DFT results

- K5NaS3 [P-62m], with the lattice vectors of K5NaSe3: PBE+SOC calculated energy band gap 1.22 eV
- MgZnO2 [P3m1], (0001) biaxial strain, ε = -1.5%: HSE06@PBE calculated energy band gap 3.60 eV [experiment: MgZnO2 (alloy, P63mc): band gap 4.5 eV (film)]
- Hf2ZrCN2 [P-3m1], under uniaxial strain of +3% in the [0001] direction, other dimensions fixed: PET-OMat-S (machine-learned potential) E_strain 13.38 meV per atom, stress along the uniaxial loading direction (positive for tension) 11.72 GPa
- Al2SbAs [P-4m2]: HSE06@PBE calculated lowest direct bandgap 1.449 eV
- Ta2ReRu [Fm-3m]: vdW-DF-C09 (remark: without LO-TO splitting) highest-frequency Γ mode without LO–TO splitting 193 cm-1
- fluorite-type lanthanum dihydride: r2SCAN (remark: without LO-TO splitting) highest-frequency Γ mode without LO–TO splitting 962 cm-1
- Al3P2As [I-4m2]: PBEsol static dielectric constant κ 10.9
- aluminum nitride, +3% (0001) biaxial strain, out-of-plane dimension fixed: GW (G0W0@LDA) calculated energy band gap 5.16 eV [experiment: unstrained AlN (P63mc): band gap 6.28 eV]
- rock-salt tungsten mononitride: LDA density of states N(E) averaged over approximately EF ± 0.2 eV 0.617 states/eV per atom, E − E(WC-type) 397.3 meV per atom
- Sr2TiSnO6 [P4mm], (001) biaxial strain, ε = +1.5%: rigid-ion Morse (force field) (remark: doubtful) volume 13.0 Å^3/atom
- FeBi6Ti4O18 [Fmm2]: PBE+U unit-cell parameter a 5.651 Å, unit-cell edge length b 48.66 Å, lattice constant c 5.865 Å
- ScAlAs2 [P4/mmm]: PBEsol K0 87 GPa
- Ta4WZrC6 [P3m1]: PBE formation energy -0.57 eV per atom
- CSi3 [C2/m]: r2SCAN density of states N(E) averaged over approximately EF ± 0.2 eV 0.072 states/eV per atom
- InAlPSb [R3m], +1% axial strain in the [11-20] direction: PBE lowest zone-centre optic mode frequency (negative when imaginary) 51.14 cm-1
- LiSr2Ge3 [Pnnm]: PBE density of states N(E) averaged over approximately EF ± 0.4 eV 0.239 states/eV per atom
- GaIn2BP4 [Pm], +1.5% shear, axes [010] and [001]: PBE average nearest-neighbor distance 2.234 Å, minimum first-shell distance around Ga 2.353 Å, first-shell Ga bond distance (max.) 2.568 Å
- HfTi5N6 [C2/m], +1.6% (010) biaxial strain, out-of-plane dimension fixed: PET-MAD-S 1.6 (machine-learned potential) E_strain 8.818 meV per atom, direction-averaged in-plane stress σip (positive for tension) 8.533 GPa
- Mg3Si2GeN6 [P31m]: r2SCAN (remark: doubtful) hole effective mass (harmonic mean over directions) 1.000 m₀
- TaNb2 [Fmmm], (001) biaxial strain, ε = -2.4%: LDA calculated energy band gap 0.00 eV
- SiSn [Imm2], (001) biaxial strain, ε = +1.2%: PBE volume 28.2 Å^3/atom
- HfZr2SiO8 [Pmm2]: CHGNet 0.3.0 (machine-learned potential) volume 11.1 Å^3/atom
- Ba3MgSn4O12 [Pmm2]: PBE electron effective mass 0.29 m₀
- Si2N2O [Cmc21]: GW (G0W0@PBE) calculated lowest direct bandgap 7.088 eV
- WV2ReS8 [P-6m2], with the lattice vectors of WMo2ReS8: PBE+D3(BJ) average nearest-neighbor distance 2.373 Å, ⟨dNN⟩ (V site, 6-fold coordination) 2.348 Å
- RuNiGeSi [Pmn21]: vdW-DF2 calculated energy band gap 0.00 eV
- MgZnSe2 [R3m], +1% axial strain in the [11-20] direction: HSE06@PBE calculated lowest direct bandgap 2.593 eV
- L10 NiFe [P4/mmm]: CHGNet 0.3.0 (machine-learned potential) volume 11.2 Å^3/atom [experiment: volume 11.49 Å³/atom (diffraction)]
- Bi2PbSnO6 [R-3]: MACE-MPA-0 (machine-learned potential) G_VRH 30.33 GPa, modulus of elasticity (Hill average) 79.29 GPa, elastic constant C11 128.4 GPa, elastic constant C12 81.29 GPa, elastic constant C13 27.43 GPa, elastic constant C33 106.2 GPa
- Sr3NbHf2O9 [P4/mmm], on the lattice of Sr3NbTi2O9: PBE (remark: doubtful) density of states N(E) averaged over approximately EF ± 0.4 eV 0.142 states/eV per atom
- aluminum sulfide [R-3c], (0001) biaxial strain, ε = +3%: PBE unit-cell parameter a 6.256 Å, lattice constant c 16.18 Å, calculated density 2.728 g/cc, average nearest-neighbor distance 2.438 Å, minimum first-shell distance around Al 2.438 Å, first-shell Al bond distance (max.) 2.492 Å [experiment: unstrained Al2S3 (γ, R-3c): density 2.36 g/cm³]
- K4SrSe2F2 [P4/mmm], +2.4% axial strain in the [001] direction: PBE+D3 calculated energy band gap 1.26 eV